CCa4La2Te5 (P-3m1, No. 164) by r²SCAN+rVV10 => V/N 29.9 Å³/atom
silver orthoborate-II by DFT (r2SCAN) => V/N 14.6 Å³/atom; vs observed: Ag3BO3 (R32): volume 13.59 Å³/atom (diffraction)
SrP2N4 (I-4) by DFT (r2SCAN) => V/N 12.9 Å³/atom
Au3Sb4Y3 (I-43d, No. 220) by DFT-PBE => V/N 24.6 Å³/atom; vs observed: volume 23.66 Å³/atom (diffraction)
O9Sn4Ta2 (P3m1, No. 156) by r²SCAN+rVV10 => V/N 15.9 Å³/atom
NiBeB (F-43m) by DFT-PBE => V/N 8.8 Å³/atom
MgO3V (P-1, No. 2) by DFT-PBE => V/N 10.2 Å³/atom; vs observed: MgO3V (Cmmm): volume 13.88 Å³/atom (diffraction)
YPtSn (I41md) by DFT (r2SCAN) => V/N 23.7 Å³/atom
CaEuAs2 (P-6m2) by DFT (r2SCAN) => V/N 27.2 Å³/atom
Li3S4Ta (I-42m, No. 121) by r²SCANh => V/N 21.7 Å³/atom
Mn3O4Sr (R-3m, No. 166) by r²SCAN+U => V/N 12.3 Å³/atom
O4PdU (P21/c, No. 14), spin polarization neglected by DFT (r2SCAN) => V/N 13.8 Å³/atom